Computed values

We ran r²SCAN on trigonal NbW in P3m1 and found that its density of states within about 0.2 eV of the Fermi level is 0.803 states/eV per atom. We ran LDA on BaSrTiSnO6 in Pmmm (+1.2% biaxial strain in the (100) plane) and found that its volume is 13 Å³/atom. We ran r²SCAN on AlB2-type TaB2 in P6/mmm and found that its density of states within about 0.2 eV of the Fermi level is 0.317 states/eV per atom and its mean Fermi velocity is 9.101 10⁵ m/s. When trigonal CdHgSSe in P3m1 is calculated with GGA-PBEsol, the density is 6.551 g/cm³, the mean distance to the nearest neighbour is 2.571 Å, the lattice constant a is 4.234 Å, the lattice constant c is 6.924 Å and the mean distance from the Hg site to its 4 nearest neighbours is 2.613 Å. We ran GGA-PBEsol on tetragonal ZnHgS2 in P-4m2 (+0.75% [100] uniaxial strain) and found that its lattice constant c is 5.660 Å, its density is 6.188 g/cm³, its mean distance to the nearest neighbour is 2.387 Å, its shortest distance from S to its first shell of neighbours is 2.337 Å, its longest distance from S to its first shell of neighbours is 2.533 Å and its mean transverse strain is -0.246 %. We ran r²SCAN on tetragonal Mn6RuPdN2 in P4/mmm (+1.5% isotropic strain within the (001) plane) and found that its density of states within about 0.2 eV of the Fermi level is 0.854 states/eV per atom, its spin polarisation near the Fermi level is 13.00 % and its largest spin moment on one atom is 3.602 μB. We ran GGA-PBEsol on a 2D form of SnCdSe2 (uniaxially strained by +3% along a shortest lattice vector, transverse dimensions unchanged) and found that its computed band gap is 1.2 eV. When hcp Ag in P63/mmc is calculated with CHGNet 0.3.0 (machine-learned potential) (remark: without LO-TO splitting), the highest zone-center phonon frequency is 122 cm-1. We ran GGA-PBEsol on cubic NiCu2 in Fm-3m (remark: doubtful: differences from other cells or methods may come from unequal k-meshes, smearings or other settings; without LO-TO splitting) and found that its highest zone-center phonon frequency is 274 cm-1. When orthorhombic Ti2Ta2NbVC6 in Amm2 (-4.5% [001] uniaxial strain) is calculated with CHGNet 0.3.0 (machine-learned potential), the energy relative to the unstrained cell is 21.15 meV/atom and the uniaxial stress, positive in tension is -16.13 GPa. When tetragonal CdCuO2 in P-4m2 is calculated with GGA-PBEsol, the density is 7.357 g/cm³, the mean distance to the nearest neighbour is 2.020 Å, the lattice constant a is 3.797 Å, the lattice constant c is 3.256 Å and the mean distance from the Cu site to its 4 nearest neighbours is 1.928 Å. We ran r²SCAN on wurtzite ZnS in P6_3mc (-3.6% [11-20] uniaxial strain) and found that its hole mass (harmonic mean over directions) is 0.480 m_e. As measured, unstrained ZnS (P63mc) has a hole mass of 1.4 m_e (along c, top). When orthorhombic Al2Se2ClBr in Pmm2 (+1.2% isotropic strain within the (001) plane) is calculated with PBE+D3(BJ), the energy relative to the unstrained cell is 2.427 meV/atom and the mean in-plane stress, positive in tension is 1.495 GPa. We ran r2SCAN+rVV10 on orthorhombic BaVO2S in Pmm2 (AFM, alternating (001) planes) and found that its net magnetic moment is 0.0 μB/atom. When rhombohedral Sn2SSe in R-3m (using the Pb2SSe cell parameters) is calculated with GGA-PBE, the elastic constant C44 is 31.71 GPa, the Poisson's ratio (Hill average) is 0.214, the longitudinal speed of sound in a polycrystal is 3.720 km/s, the transverse speed of sound in a polycrystal is 2.243 km/s and the elastic Debye temperature is 241.6 K. We ran LDA on Te-I and found that its volume is 32 Å³/atom. Experimentally, it has a volume of 33.77 Å³/atom (diffraction). When monoclinic Cs2PNO6 in Pm is calculated with GGA-PBEsol, the mean distance from the Cs site to its 12 nearest neighbours is 3.313 Å. We ran MACE-MPA-0 (machine-learned potential) on HfNb2TiO8 in Cmm2 (+3% uniaxial strain along [001]) and found that its volume is 12 Å³/atom. When orthorhombic CuBiTeCl2 in Cmcm is calculated with MACE-MPA-0+D3(BJ) (machine-learned potential), the formation energy is -0.6 eV/atom. When monoclinic CGe4Si7 in Cm is calculated with SevenNet-0 (machine-learned potential) (remark: without LO-TO splitting), the highest zone-center phonon frequency is 596 cm-1. We ran PW91 on tetragonal TeMoO6 in P4mm (remark: doubtful: the gap is so narrow that the bands may be inverted) and found that its mean electron effective mass is 0.36 m_e. We ran GGA-PBE on AlBNAs in R3m and found that its computed smallest direct gap is 0.678 eV. When cubic BaSrTi2O6 in Fm-3m (-1.5% isotropic strain within the (111) plane) is calculated with GGA-PBEsol, the lattice constant a is 7.831 Å, the density is 5.765 g/cm³, the mean distance to the nearest neighbour is 2.115 Å, the shortest distance from Sr to its first shell of neighbours is 2.746 Å, the longest distance from Sr to its first shell of neighbours is 2.791 Å and the strain normal to the (111) plane is 0.938 %. When orthorhombic ZrNbHf2Si4 in Pmmm (using the ZrNbMo2Si4 cell parameters) is calculated with GGA-PBE, the density of states within about 0.2 eV of the Fermi level is 0.501 states/eV per atom. When cubic KNbCl6 in F-43m (+2.4% isotropic strain within the (001) plane) is calculated with PBE+D3(BJ), the volume is 30 Å³/atom. When orthorhombic ZrCuAl4 in Cmme is calculated with PET-MAD-S 1.6 (machine-learned potential), the volume is 17 Å³/atom. We ran GGA-PBE on spinel CdCr2Se4 in Fd-3m and found that its lattice constant a is 10.87 Å, its density is 5.511 g/cm³, its mean distance to the nearest neighbour is 2.571 Å, its shortest distance from Se to its first shell of neighbours is 2.558 Å and its longest distance from Se to its first shell of neighbours is 2.648 Å. Experimentally, it has a = 10.75 Å (spinel, 298 K) and a density of 5.68 g/cm³ (spinel). We ran GGA-PBE on rhombohedral Ga5PAs4 in R3m (-1% isotropic strain within the (0001) plane) and found that its lattice constant a is 3.989 Å, its lattice constant c is 49.56 Å, its density is 4.954 g/cm³, its mean distance to the nearest neighbour is 2.441 Å, its shortest distance from P to its first shell of neighbours is 2.388 Å and its longest distance from P to its first shell of neighbours is 2.424 Å. We ran GFN1-xTB (tight binding) on a 2D form of ZrPtS2Se2 (uniaxial strain ε_xx = +1.5%, x ∥ shortest lattice vector) and found that its computed band gap is 0.5 eV. We ran r²SCAN on Ba3ZrTi2O9 in Pmm2 (+3.6% biaxial strain in the (001) plane) and found that its longest distance from Zr to its first shell of neighbours is 2.225 Å and its strain normal to the (001) plane is -2.693 %. We ran SevenNet-l3i5+D3(BJ) (machine-learned potential) on rhombohedral InSc3O6 in R3 (remark: without LO-TO splitting) and found that its highest zone-center phonon frequency is 620 cm-1. When trigonal CsVMo2O8 in P-3m1 (at 4 GPa) is calculated with r²SCAN, the largest spin moment on one atom is 1.554 μB.